First-principles data

HISS+SOC run on Ba2TeH2 (I4/mmm), (100) surface, 13.0 Å film finished: calculated E_gap = 1.0 eV
rev-vdW-DF2 run on rhombohedral ordered Ba0.5Sr0.25Ca0.25 (R3m) finished: calculated E_gap = 0.0 eV
HSE12s run on orthorhombic Ge3 Pt2 W1 (110) (Pmc2_1), 10.1-Å-thick slab finished: calculated E_gap = 0.0 eV
HSE06 hybrid DFT run on tetragonal Al4 Co1 Ni1 Ru2 (100) (I4/mmm), 4.2-Å-thick slab finished: calculated E_gap = 0.0 eV
HSE06 hybrid DFT run on Ba1 Pb3, slab model of the (0001) surface, t ≈ 14 Å, outermost Pb atoms replaced with Sb finished: calculated E_gap = 0.0 eV
r2SCAN meta-GGA run on Ti2Pt2InBi (I-42d), (110) surface, 8.8 Å film finished: calculated E_gap = 0.0 eV
DFT (PBEsol) run on double perovskite Ca2FeReO6 (remark: doubtful) finished: calculated E_gap = 0.0 eV; vs experiment: band gap 0.05 eV (monoclinic double perovskite, approximate, below 150 K, photoelectron spectroscopy)
HSE06 hybrid DFT run on monoclinic As1 N1 Sr2 Zn1 (100) (P2_1/m), 19.5-Å-thick slab finished: calculated E_gap = 1.1 eV
r²SCAN+D3(BJ) run on orthorhombic Cl1 O1 Tl1 (Pmmn), atomically thin sheet, 3-layer finished: calculated E_gap = 1.2 eV
DFT (PBEsol) run on Cd2ZnSe3 (Imm2), (010) surface, 12.6 Å film finished: calculated E_gap = 1.2 eV; vs experiment: bulk Cd2ZnSe3 (alloy, P63mc): band gap 1.99 eV (295 K, photoluminescence)
GW (G0W0 from r²SCAN) run on monoclinic Ag2 O2 Pd1 (110) (C2/m), 5.6-Å-thick slab finished: calculated E_gap = 1.1 eV
DFT (PBEsol) run on rhombohedral Ir1 K1 Se2 (R-3m) finished: calculated E_gap = 0.9 eV
HISS run on monoclinic ordered WS1.5Te0.5 (C2/m) finished: calculated E_gap = 1.2 eV
HSE06 hybrid DFT run on hexagonal P1 Te1 Y2 (11-20) (P6_3/mmc), 4.1-Å-thick slab finished: calculated E_gap = 0.0 eV
optB88-vdW run on tetragonal Hf1 Sb2 (101) (I4/mcm), 11.3-Å-thick slab finished: calculated E_gap = 0.0 eV
HISS run on Al1 Ba1 H1 Sn1, slab model of the (11-20) surface, ~11 Å thick, indexed on the ordered crystal's axes finished: calculated E_gap = 0.6 eV